* Ga$_3$AlAs$_3$Sb (Pmm2, orthorhombic): GFN1-xTB (tight binding) (remark: without LO-TO splitting) maximum zone-center phonon frequency (no LO-TO splitting) 320 cm⁻¹
* TaAs (P$\bar{6}$m2, hexagonal), -3% isotropic strain within the (0001) plane: PBE (remark: without LO-TO splitting) maximum zone-center phonon frequency (no LO-TO splitting) 241 cm⁻¹; vs experiment: unstrained TaAs (non-centrosymmetric body-centred tetragonal, I41md): highest zone-centre phonon 260.9 cm⁻¹ (single crystal, 300 K, polarized Raman scattering)
* HfZrSi$_2$O$_8$ (I$\bar{4}$m2, tetragonal): PBEsol V/N 10.8 Å^3/atom
* Si$_4$C$_3$Ge (P$\bar{4}$m2, tetragonal): PBE+D3(BJ) V/N 12.3 Å^3/atom
* FeCoPtRh (Pmmm, orthorhombic): PBEsol mean density of states in a window of roughly ±0.2 eV centred on E$_F$ 1.184 states/eV per atom, average band velocity magnitude at E$_F$ 2.905 10⁵ m/s, spin polarization near the Fermi level -1.23 %, largest atomic spin magnetic moment 2.822 μB
* WVO$_4$ (Cmmm, orthorhombic): PBEsol (remark: not the ground state) net spin moment 0.27 μB per atom
* tetragonal Sr$_2$MgWO$_6$, +1% isotropic strain within the (001) plane: PBE out-of-plane strain ε$_⊥$ for the (001) orientation -0.738 %
* NbMoC (P4/nmm, tetragonal): PBEsol mean density of states in a window of roughly ±0.2 eV centred on E$_F$ 0.509 states/eV per atom
* FeTeSe (Pmn2$_1$, orthorhombic): PBE V/N 19.0 Å^3/atom
* Ba2MnFeO6 (P4/mmm), +2% biaxial strain in the (001) plane: PBEsol mean density of states in a window of roughly ±0.2 eV centred on E$_F$ 0.297 states/eV per atom, spin polarization near the Fermi level 57.39 %, largest atomic spin magnetic moment 2.690 μB, average in-plane stress (σ$_{xx}$ + σ$_{yy}$)/2 (tensile > 0) 5.318 GPa
* CaPbHf$_2$O$_6$ (P4/mmm, tetragonal): HSE06 calculated minimum vertical band gap 4.659 eV
* ZrPbSi2O8 (Pmmm): SevenNet-l3i5 (machine-learned potential) V/N 11.2 Å^3/atom
* InAlPSb (R3m), on the lattice of InAlAsSb: LDA (remark: without LO-TO splitting) maximum zone-center phonon frequency (no LO-TO splitting) 392 cm⁻¹
* TaMoW$_2$ (Pmmm, orthorhombic): SevenNet-0 (machine-learned potential) heat of formation -0.20 eV atom⁻¹
* SnGeSiN$_4$ (I2$_1$2$_1$2$_1$, orthorhombic): PET-OMAD-S (machine-learned potential) G$_{Hill}$ 76.14 GPa, Hill-averaged Young's modulus 199.2 GPa, Poisson's ratio (Voigt–Reuss–Hill average) 0.308, calculated Vickers hardness (empirical relation) 11.50 GPa, longitudinal sound speed in the polycrystalline material 7.049 km s⁻¹, speed of sound (shear waves, polycrystal) 3.714 km s⁻¹
* ScBi$_2$AlO$_6$ (R3, rhombohedral): MACE-MPA-0 (machine-learned potential) (remark: doubtful: it relaxed to a cell whose proportions differ from the given one's by over 8%; without LO-TO splitting) maximum zone-center phonon frequency (no LO-TO splitting) 627 cm⁻¹